First-principles data

[HSE06 + spin-orbit coupling] Al0.125Ga0.875As0.375Sb0.625/Zn0.8125Mg0.1875Se0.8125Te0.1875 on ZnS0.25Te0.75(110): valence band lineup (Al0.125Ga0.875As0.375Sb0.625 measured from Zn0.8125Mg0.1875Se0.8125Te0.1875) = 1.25 eV, calculated band gap of Al0.125Ga0.875As0.375Sb0.625 = 0.827 eV, calculated band gap of Zn0.8125Mg0.1875Se0.8125Te0.1875 = 1.98 eV
[r2SCAN+rVV10] tetragonal SnF4 (001) covered by hexagonal NbSe2 (0001) (remark: this method failed a lab check: work of separation): ideal work of separation = 0.213 J/m2
[an estimate of the branch point (r2SCAN+rVV10)] Cd3InNS3 [Pmn2_1]: charge neutrality level above the VBM = 1.27 eV
[r2SCAN+rVV10] orthorhombic Sr2Nb2O7 (010) covered by cubic BaZrO3 (100): ideal work of separation = 1.10 J/m2, shortest nearest-neighbor distance across the interface = 2.24 Å, interface dipole = -0.187 eV
[r2SCAN+rVV10] Fm-3m BaTe(100) on R32 Ga7Te10(01-12): ideal work of separation = 0.487 J/m2, shortest nearest-neighbor distance across the interface = 2.68 Å, interface dipole = -1.38 eV
[r2SCAN] Ti3Ge [Pm-3m]: crystal density = 5.62 g cm⁻³, formation energy ΔEcp relative to the most competing phases = 89 meV atom⁻¹, cohesive energy of the solid = 4.90 eV per atom, DOS at the Fermi level = 0.84 per eV per atom
[r2SCAN] HfNb2S3 [P-62m] (remark: the crystal is unstable): energy liberated by reaction with solid Al = 2.10 eV per Al atom
[r2SCAN+rVV10 with HSE06 band edges] Fm-3m SrF2(111) on I41/amd YVO4(100): valence band lineup (SrF2 measured from YVO4) = -1.14 eV, conduction band lineup (SrF2 measured from YVO4) = 3.47 eV
[r2SCAN+rVV10] t-ZrO2 (001) covered by cubic ScN (100): ideal work of separation = 1.85 J/m2, shortest nearest-neighbor distance across the interface = 2.05 Å, interface dipole = -1.55 eV
[r2SCAN+rVV10 with HSE06 band edges] cubic Cs2TeCl6 (111) with a cubic BaF2 (111) overlayer: valence band lineup (BaF2 measured from Cs2TeCl6) = -2.50 eV, conduction band lineup (BaF2 measured from Cs2TeCl6) = 3.15 eV
[r2SCAN+rVV10] monoclinic Ga2O3 (100) covered by cubic Ir (100): shortest nearest-neighbor distance across the interface = 2.29 Å, interface dipole = 1.00 eV
[HSE06 + spin-orbit coupling] In0.75Ga0.25As/In0.25Al0.75As, pseudomorphic on InP(001): conduction band lineup (In0.25Al0.75As measured from In0.75Ga0.25As) = 0.929 eV, valence band lineup (In0.75Ga0.25As measured from In0.25Al0.75As) = 0.376 eV, calculated band gap of In0.75Ga0.25As = 0.448 eV, calculated band gap of In0.25Al0.75As = 1.75 eV
[r2SCAN+rVV10] P63/mmc La(0001) on R3m InGaZnO4(11-20): shortest nearest-neighbor distance across the interface = 2.22 Å, interface dipole = -0.619 eV
[HSE06 + spin-orbit coupling] InAs0.1875P0.8125/In0.875Al0.125P on InP(001): conduction band lineup (In0.875Al0.125P measured from InAs0.1875P0.8125) = 0.264 eV, valence band lineup (InAs0.1875P0.8125 measured from In0.875Al0.125P) = 0.143 eV, calculated band gap of InAs0.1875P0.8125 = 1.17 eV, calculated band gap of In0.875Al0.125P = 1.57 eV
[r2SCAN+rVV10 with HSE06 band edges] P63mc GaN(11-20) on P21 HfZrO4(10-2) [ferroelectric hafnia (210)]: valence band lineup (GaN measured from HfZrO4) = 1.75 eV, conduction band lineup (GaN measured from HfZrO4) = -0.768 eV
[r2SCAN+rVV10] orthorhombic MoO3 (100) covered by cubic SrF2 (111): ideal work of separation = 0.282 J/m2, shortest nearest-neighbor distance across the interface = 2.78 Å, interface dipole = 0.0701 eV
[HSE06 + spin-orbit coupling] InAs/In0.25Al0.75As0.25Sb0.75, pseudomorphic on In0.875Al0.125As(001): conduction band lineup (In0.25Al0.75As0.25Sb0.75 measured from InAs) = 1.34 eV, valence band lineup (InAs measured from In0.25Al0.75As0.25Sb0.75) = -0.250 eV, calculated band gap of InAs = 0.308 eV, calculated band gap of In0.25Al0.75As0.25Sb0.75 = 1.40 eV
[r2SCAN with HSE06 band edges] Ca3Be/amorphous HfSiO4 interface (remark: a learned potential made the glass; doubtful): barrier height ΦBp = 5.16 eV
[r2SCAN+rVV10] cubic BaSe (100) covered by NaCl-type NaI (100), fit 2: ideal work of separation = 0.333 J/m2, shortest nearest-neighbor distance across the interface = 2.93 Å, interface dipole = 1.16 eV
[r2SCAN+rVV10 with HSE06 band edges] ilmenite-type CaSnO3 (0001) with a rhombohedral AlF3 (0001) overlayer: valence band lineup (AlF3 measured from CaSnO3) = -8.56 eV, conduction band lineup (AlF3 measured from CaSnO3) = -2.62 eV
[HSE06 + spin-orbit coupling] InP/CdS, pseudomorphic on InP(110): valence band lineup (InP measured from CdS) = 0.909 eV, calculated band gap of InP = 1.38 eV, calculated band gap of CdS = 2.09 eV [measured: the interface of InP with CdS: valence band offset 0.77 eV (in size, (100) face, crystalline CdS on InP(100), photoemission)]
[r2SCAN+rVV10 with HSE06 band edges] Ir (001)/zircon-type YVO4 (100) interface: barrier height ΦBn = 0.810 eV
[r2SCAN+rVV10 with HSE06 band edges] monolayer GaSe on Tl(0001) (remark: this method failed a lab check: a barrier's change between two contacts, against spectra): barrier height ΦBn = 0.447 eV, barrier height ΦBp = 2.54 eV
[r2SCAN+rVV10 with HSE06 band edges] orthorhombic Bi2SiO5 (100) with an orthorhombic MoO3 (100) overlayer: valence band lineup (MoO3 measured from Bi2SiO5) = -1.75 eV, conduction band lineup (MoO3 measured from Bi2SiO5) = -2.28 eV
[r2SCAN+rVV10 with HSE06 band edges] Pnma Ca2Si(001) on I-42d CaGeN2(110): valence band lineup (Ca2Si measured from CaGeN2) = 1.67 eV, conduction band lineup (Ca2Si measured from CaGeN2) = -1.66 eV
[r2SCAN with hybrid band edges] 4H-SiC with an amorphous Al0.9Zr0.1O0.94N0.4 overlayer (remark: a learned potential made the glass; this method failed a lab check: barrier for electrons): conduction-band offset ΔEc (Al0.9Zr0.1O0.94N0.4 relative to 4H-SiC) = 0.578 eV
[r2SCAN] Ca4Bi2O9 [R32]: elastic shear modulus = 42 GPa, Young's modulus (Y) = 110 GPa
[r2SCAN+rVV10] α-Li2O (111) covered by full-Heusler Co2FeAl (100) (remark: this method failed a lab check: work of separation): ideal work of separation = 0.980 J/m2
[r2SCAN] orthorhombic chromium monoboride: bulk modulus B0 = 284 GPa [measured: bulk modulus 269 GPa (powder, X-ray diffraction under hydrostatic compression)]
[r2SCAN+rVV10] hexagonal WSe2 (0001) covered by cubic KBr (100): ideal work of separation = 0.219 J/m2, shortest nearest-neighbor distance across the interface = 3.55 Å, interface dipole = -0.226 eV
[r2SCAN+rVV10] cubic BeSe (110) covered by hexagonal CdS (11-20): ideal work of separation = 0.236 J/m2, shortest nearest-neighbor distance across the interface = 2.19 Å, interface dipole = -0.428 eV
[r2SCAN] Ta2Ni3Be [P6_3/mmc]: first-step mass gain due to Al uptake = 1.5 %